How well do first-principles methods describe CeMn2Ge2 (I4/mmm)?

Lattice constant c
- lab: 10.872 Å (ThCr2Si2-type tetragonal, 4 K, neutron powder diffraction)
- lab: 10.928 Å (ThCr2Si2 type, powder, X-ray diffraction)
- calculated, PBEsol: 10.67 Å

Lattice constant a
- lab: 4.135 Å (ThCr2Si2 type, powder, X-ray diffraction)
- lab: 4.117 Å (ThCr2Si2-type tetragonal, 4 K, neutron powder diffraction)
- calculated, PBEsol: 3.936 Å

Net moment
- lab: 0.62 μB (saturation moment per atom, ThCr2Si2 type, powder, 4.2 K, at 20 kOe, Faraday method)
- calculated, PBEsol: 0.779 μB/atom
- calculated, r²SCAN: 0 μB/atom